First-principles data

Q: What does r2SCAN give for Pd2In3 (space group P-3m1, No. 164)?
A: The mass density is 9.27 g/cm3, the energy relative to the most stable decomposition products is -38 meV/atom, the energy of cohesion is 3.63 eV per atom and the total density of states (TDOS) at EF is 0.27 per eV per atom.

Task: estimate the r2SCAN result for LaPtNbO6 (space group P-1).
Answer: mass density 7.58 g/cm3, energy relative to the most stable decomposition products 43 meV/atom and energy of cohesion 6.12 eV per atom

Task: estimate the r2SCAN result for a (1 0 1)-oriented surface of Mn3Ir7Al6 (space group P4mm, No. 99).
Answer: surface energy 2.3 J/m2

Experimentally, SnS (alpha-SnS, orthorhombic Pnma) has a smallest direct gap of 1.3 eV (single crystal, 300 K, spectroscopic ellipsometry).
Task: estimate the HSE06 result for tin monosulfide (space group P2_13, No. 198).
Answer: calculated smallest direct gap 2.16 eV